Calculated properties

Ag5Ge2 (R-3m) was studied in r2SCAN, where its electronic density of states near the Fermi level (within about 0.2 eV) equals 0.312 states/eV per atom.
Within PET-OMat-S (machine-learned potential), orthorhombic ordered HfGe0.5Si0.5O4 (Cmm2) (+1.8% shear strain between [001] and [100]) is found to have an E_strained − E_unstrained of 1.221 meV/atom and a shearing stress (τ) of 2.029 GPa.
monoclinic Ta3Ag (P2/m) was studied in PBEsol, where its mean atomic volume equals 17.4 Å³/atom.
Within HSE06, a nanosheet of MoO2 (+4% biaxial strain in its plane) is found to have a calculated VBM–CBM gap of 0.71 eV.
Within PBE, rhombohedral LuAlO3 (R32) is found to have a ΔEf of -3.08 eV per atom.
orthorhombic Si2N2O (Imm2) was studied in PBE, where its Voigt–Reuss–Hill shear modulus equals 88.28 GPa, its Hill Young's modulus EH equals 213.4 GPa, its polycrystalline Poisson's ratio ν (Hill average) equals 0.209, its polycrystalline longitudinal sound velocity equals 9.409 km s⁻¹ and its polycrystalline shear wave velocity equals 5.708 km s⁻¹. As measured, Si2N2O (Cmc21) has a shear modulus of 92 GPa (ceramic, hot-pressed), a Young's modulus of 220 GPa (ceramic, hot-pressed) and a Poisson's ratio of 0.2 (polycrystal, 100% dense, ultrasonic pulse-echo overlap and resonance).
A sheet of HgGeS2 (on the lattice of HgGeSe2) was studied in PBEsol, where its calculated direct band gap equals 0.502 eV.
Within optB88-vdW, tetragonal LaIrSi3 (I4mm) (-2% biaxial strain in the (001) plane) is found to have an electronic density of states near the Fermi level (within about 0.2 eV) of 0.301 states/eV per atom, an E_strained − E_unstrained of 10.62 meV/atom and an average in-plane stress (σxx + σyy)/2 (tensile > 0) of -4.664 GPa.